{"formula": "Ta2Ni5Pd5", "sg": "Pmmm", "case": "-3% uniaxial strain along [010]", "xc": "EAM (force field)", "mean atomic volume [Å³ per atom]": 13.7}
{"formula": "Al1 Bi2 I1 S4", "sg": "C2/m, no. 12", "case": "+1% equibiaxial strain in (001)", "xc": "DFT-PBEsol", "photon energy at which the absorption coefficient reaches 10 μm⁻¹ [eV]": 2.253, "spectral reflectance at 589 nm [%]": 38.06, "refractive index at 589 nm": 4.202, "extinction coefficient k at 589 nm": 0.273, "refractive index at 193 nm": 1.582, "extinction coefficient k at 193 nm": 1.367}
{"formula": "Ba4BiI5", "sg": "Immm", "xc": "TASK", "calculated band gap [eV]": 2.54}
{"formula": "Ca3 O3 Se4 Ta2", "sg": "P63, no. 173", "xc": "DFT-r2SCAN", "mean atomic volume [Å³ per atom]": 20.2}
{"formula": "PtAu2AgIn2", "sg": "R3m", "xc": "DFT-PBEsol", "mean atomic volume [Å³ per atom]": 20.7}
{"formula": "Mo2SSe2Te", "sg": "P3m1", "case": "+1% biaxial strain in the (0001) plane", "xc": "r2SCAN+rVV10", "strain-induced change in total energy [meV atom⁻¹]": 2.547, "mean biaxial stress (tension positive) [GPa]": 2.080}
{"formula": "Au1 Cu2 Ga1 S4", "sg": "I-42m, no. 121", "case": "+2% (001) biaxial strain, out-of-plane dimension fixed", "xc": "DFT-PBEsol", "spectral reflectance at 589 nm [%]": 7.518, "refractive index at 589 nm": 1.717, "extinction coefficient k at 589 nm": 0.211, "refractive index at 193 nm": 2.212, "extinction coefficient k at 193 nm": 1.624}
{"formula": "F6 Hg1 Pt1", "sg": "R-3, no. 148", "case": "+1.6% strain along the [0001] axis, no transverse cell relaxation", "xc": "DFT-HSE06", "mean nearest-neighbor separation [Å]": 1.988, "shortest F–X distance (X in the first shell) [Å]": 1.940, "longest F bond length in the first coordination shell [Å]": 1.940}
{"formula": "Co1 Ni1 Pd2 Si4", "sg": "Pm, no. 6", "xc": "r2SCAN+rVV10", "density of electronic states g(E) within roughly 0.4 eV on either side of the Fermi level [states/eV per atom]": 0.268}
{"formula": "K1 O2 Tm1", "sg": "R-3m, no. 166", "xc": "MACE-MPA-0 (machine-learned potential)", "mean atomic volume [Å³ per atom]": 15.9}
{"formula": "chalcopyrite CuGaS2", "sg": "I-42d, no. 122", "case": "uniaxially strained by +0.75% along [100]", "xc": "evGW@r2SCAN", "calculated Eg (direct) [eV]": 2.080, "expt.": "unstrained CuGaS2 (chalcopyrite, I-42d): band gap = 2.4 eV"}
{"formula": "WPd2NiGe2", "sg": "P-4m2", "xc": "PET-OMat-S (machine-learned potential)", "min. optical phonon freq. at Γ (imag. as negative) [cm^-1]": 29.93}
{"formula": "Al1 S1", "sg": "Cmcm, no. 63", "case": "using the GaS cell parameters", "xc": "HSE06+D3(BJ)", "calculated band gap [eV]": 1.96}
{"formula": "Co1 Ge4 Hf4 Ni3", "sg": "I-42m, no. 121", "case": "+1% equibiaxial strain in (001)", "xc": "DFT-r2SCAN", "mean atomic volume [Å³ per atom]": 15.4}
{"formula": "Ag1 Al2 Cu1 S4", "sg": "I-42m, no. 121", "case": "under 15 GPa pressure", "xc": "SOGGA", "mean atomic volume [Å³ per atom]": 16.8}
{"formula": "Pt5 S1 Se8 Te1", "sg": "P3m1, no. 156", "xc": "r2SCAN+D3(BJ)", "remark": "doubtful", "density of electronic states g(E) within roughly 0.4 eV on either side of the Fermi level [states/eV per atom]": 0.266}
{"formula": "Nb2 W5", "sg": "R-3m, no. 166", "case": "-2% equibiaxial strain in (11-20)", "xc": "DFT-r2SCAN", "density of electronic states g(E) within roughly 0.2 eV on either side of the Fermi level [states/eV per atom]": 0.391, "strain-induced change in total energy [meV atom⁻¹]": 19.76, "mean biaxial stress (tension positive) [GPa]": -9.680}
{"formula": "Ca1 Cl5 Ti1", "sg": "C2/c, no. 15", "xc": "DFT (LDA)", "calculated band gap [eV]": 0.00}
{"formula": "Ag2 Au1 Ni1", "sg": "P4/mmm, no. 123", "case": "under 6 GPa pressure", "xc": "DFT-PBEsol", "calculated band gap [eV]": 0.00}
{"formula": "Co1 Fe4 Ga2", "sg": "R-3m, no. 166", "xc": "DFT-r2SCAN", "magnetization M [μB/atom]": 1.52}
{"formula": "As3 P1 Se2 Te4", "sg": "Cm, no. 8", "xc": "MN12-SX", "calculated Eg (direct) [eV]": 0.757}
{"formula": "Ag1 Cu1", "sg": "P4/mmm, no. 123", "case": "uniaxially strained by -2.25% along [110]", "xc": "OFR2", "density of electronic states g(E) within roughly 0.2 eV on either side of the Fermi level [states/eV per atom]": 0.278, "mean magnitude of the group velocity on the Fermi surface [10⁵ m/s]": 10.16, "strain-induced change in total energy [meV atom⁻¹]": 1.731, "stress along the uniaxial loading direction (positive for tension) [GPa]": -1.513}
{"formula": "Ag5 Al1 Co1", "sg": "I4mm, no. 107", "xc": "EAM (force field)", "mean atomic volume [Å³ per atom]": 16.2}
{"formula": "Hf3 S4 Se4 W1", "sg": "R3m, no. 160", "xc": "SevenNet-l3i5 (machine-learned potential)", "elastic stiffness constant C44 [GPa]": 14.40, "Poisson's ratio (Voigt–Reuss–Hill average)": 0.311, "longitudinal sound velocity vl (polycrystalline) [km/s]": 2.991, "transverse wave speed cT in a polycrystalline solid [km/s]": 1.567, "Debye temperature derived from elastic moduli [K]": 181.9}